Calculated properties

Measurements on unstrained ZnSe (F-43m) find an electron mass of 0.17 m_e.
Q: What does PBEsol give for zinc-blende ZnSe (F-43m) (+1.2% biaxial strain in the (001) plane)?
A: The conduction-band effective mass is 0.09 m₀.

Q: What does revPBE+D3(BJ) give for dirubidium telluride (P6$_3$/mmc) (pressure: 4.5 GPa)?
A: The conduction-band effective mass is 0.26 m₀.

Task: estimate the PBE result for HfSiC$_2$ (P6$_3$mc) (+1.6% equibiaxial strain in (0001)).
Answer: conduction-band effective mass 0.56 m₀

Task: estimate the r2SCAN+rVV10 result for AlB$_3$N$_4$ (Amm2) (pressure: 2 GPa).
Answer: conduction-band effective mass 0.80 m₀

Task: estimate the r2SCAN+D3(BJ) result for Cd$_3$MgS$_2$Se$_2$ (Cmm2).
Answer: conduction-band effective mass 0.17 m₀

Task: estimate the PBEsol result for ScInN$_2$ (P4/mmm) (uniaxial strain ε = -1% along [110]).
Answer: conduction-band effective mass 0.12 m₀

Task: estimate the PBE+D3(BJ) result for InGa5N6 (Cm) (+3% uniaxial strain along [100]).
Answer: conduction-band effective mass 0.13 m₀

Q: What does PBE+D3(BJ) give for Ga$_3$AlO$_6$ (R3) (+3% equibiaxial strain in (0001))?
A: The conduction-band effective mass is 0.23 m₀.

Q: What does PBE give for an atomically thin sheet of ZrSnS$_4$ (uniaxial strain of +2% in the sheet plane, transverse to the shortest primitive vector) (remark: doubtful: the gap is so narrow that the bands may be inverted)?
A: The conduction-band effective mass is 0.40 m₀.

Task: estimate the r2SCAN+rVV10 result for Tl2PbSnI6 (P4/mmm).
Answer: conduction-band effective mass 0.11 m₀

Q: What does LDA give for Na$_3$LiO$_2$ (Pn-3m)?
A: The conduction-band effective mass is 0.37 m₀.

Task: estimate the PBEsol result for HfSi$_5$N$_8$ (Pm) ((001) plane strained biaxially by +3.6%, remaining dimensions unchanged).
Answer: conduction-band effective mass 0.61 m₀

Task: estimate the PBE result for YSc2In3N6 (Cm) (+2.4% biaxial strain in the (001) plane).
Answer: conduction-band effective mass 0.18 m₀

Task: estimate the LDA result for Ba$_2$TiSnO$_6$ (P4/mmm).
Answer: conduction-band effective mass 0.62 m₀

Task: estimate the PBEsol result for Sc4Al3N7 (Immm) (+1.2% biaxial strain in the (001) plane).
Answer: conduction-band effective mass 0.40 m₀

Measurements on CdS (wurtzite, P63mc) find an electron mass of 0.21 m_e (300 K).
Q: What does r2SCAN give for hawleyite (cadmium monosulfide)?
A: The conduction-band effective mass is 0.15 m₀.

Q: What does PBE give for Li$_4$AgCl$_5$ (R-3m)?
A: The conduction-band effective mass is 0.72 m₀.

Task: estimate the PBE result for an atomically thin sheet of tin(II) oxide (uniaxially strained by +4.8% along a shortest lattice vector) (remark: doubtful).
Answer: conduction-band effective mass 1.02 m₀

Task: estimate the PBE+D3(BJ) result for Hg$_6$Si$_2$O$_7$ (C2/m) (uniaxially strained by +1.6% along [100], zero transverse strain).
Answer: conduction-band effective mass 1.88 m₀

Task: estimate the PBE result for K$_2$CdSe$_2$O$_6$ (R-3m).
Answer: conduction-band effective mass 0.61 m₀

Task: estimate the PBE result for Pb$_2$AlTaO$_6$ (P4/mmm) (remark: doubtful).
Answer: conduction-band effective mass 0.42 m₀

Q: What does LAK give for CsRbZrF6 (P3m1)?
A: The conduction-band effective mass is 2.89 m₀.

Q: What does PBEsol give for RbBe$_2$BO$_3$F$_2$ (R32) (uniaxial strain ε = -3% along [0001])?
A: The conduction-band effective mass is 0.54 m₀.

Q: What does RPBE give for YScInN3 (Cmmm)?
A: The conduction-band effective mass is 0.11 m₀.

Task: estimate the r2SCAN result for Sc$_4$In$_3$YN$_8$ (Pm) (-0.8% equibiaxial strain in (001)) (remark: doubtful).
Answer: conduction-band effective mass 0.46 m₀

Task: estimate the PBE+D3(BJ) result for Ga$_8$Te$_2$Se$_3$S$_3$ (P3m1).
Answer: conduction-band effective mass 0.13 m₀

Q: What does PBE give for CsTlSnF$_6$ (P3m1) (remark: doubtful)?
A: The conduction-band effective mass is 1.53 m₀.

Q: What does r2SCAN give for thortveitite (scandium pyrosilicate) (C2/m)?
A: The conduction-band effective mass is 1.96 m₀.

Task: estimate the PBEsol result for CdSnMgO$_3$ (Pmm2).
Answer: conduction-band effective mass 0.38 m₀

Task: estimate the PBE result for titanium orthosilicate (Pnc2) (-1% equibiaxial strain in (001)).
Answer: conduction-band effective mass 2.20 m₀

Q: What does PBE give for yttrium(III) fluoride (Fm-3m)?
A: The conduction-band effective mass is 0.90 m₀.

Q: What does vdW-DF give for ZrTi$_3$O$_8$ (Cmmm) ((010) plane strained biaxially by -2.4%, remaining dimensions unchanged) (remark: doubtful)?
A: The conduction-band effective mass is 0.98 m₀.